LaLuO3 (lanthanum lutetium oxide) [P21/m, No. 11], (1 0 0) slab, t_film = 11.9 Å by PBE0@PBE => calculated Eg^dir 5.769 eV; vs expt.: LaLuO3 (Pnma): optical gap = 5.6 eV (at an unstated temperature, on a single crystal)